Computed values

MgCdZn2Te4 (space group R3m) was studied in r2SCAN, where its minimum optical phonon frequency ω<sub>min</sub> at the Γ point (imaginary modes negative) equals 26.18 cm^-1, its mean κ<sub>lat</sub> (T = 300 K) equals 5.511 W/(m·K), its phonon thermal conductivity perpendicular to the c-axis at room temperature equals 6.267 W/(m·K) and its average κ<sub>L</sub> at room temperature (isotopically pure) equals 5.673 W/(m·K).
Ca6ZrSe8 (space group Fm-3m) (-1.5% biaxial strain in the (001) plane) was studied in HSE06, where its computed direct gap E<sub>g</sub>,dir equals 2.511 eV, its energy relative to the unstrained structure equals 4.371 meV atom⁻¹ and its average in-plane stress (σ<sub>xx</sub> + σ<sub>yy</sub>)/2 (tensile > 0) equals -1.769 GPa.
Within PBEsol, Ga5AlSb6 (space group P3m1) (remark: without LO-TO splitting) is found to have a top zone-centre optical mode of 319 cm^-1.
Within HSE06, HfSn<sub>2</sub> (space group I4/mcm) is found to have a volume per atom of 25.6 Å3/atom.
Within PBEsol, KInS<sub>2</sub> (space group R3m) is found to have a static ε<sub>r</sub> of 12.7.
β-cristobalite-type GeO<sub>2</sub> (space group I-42d) was studied in PET-OMat-S (machine-learned potential), where its mean κ<sub>lat</sub> (T = 300 K) equals 16.57 W/(m·K), its phonon thermal conductivity perpendicular to the c-axis at room temperature equals 18.15 W/(m·K), its c-axis κ<sub>lat</sub> at room temperature equals 13.39 W/(m·K) and its average κ<sub>L</sub> at room temperature (isotopically pure) equals 16.96 W/(m·K). Measurements on GeO2 (P42/mnm) find a thermal conductivity of 52.9 W/(m K) (film, 1100 nm, along c, 300 K, time-domain thermoreflectance).
Ti (space group P6/mmm) (+1.5% uniaxial strain along [0001]) was studied in MEAM (force field), where its energy relative to the unstrained structure equals 2.082 meV atom⁻¹ and its uniaxial stress σ (positive in tension) equals 2.483 GPa.
AgCuGa<sub>2</sub>S<sub>2</sub>Te<sub>2</sub> (space group C2) was studied in SevenNet-l3i5 (machine-learned potential), where its B<sub>0</sub> equals 51 GPa.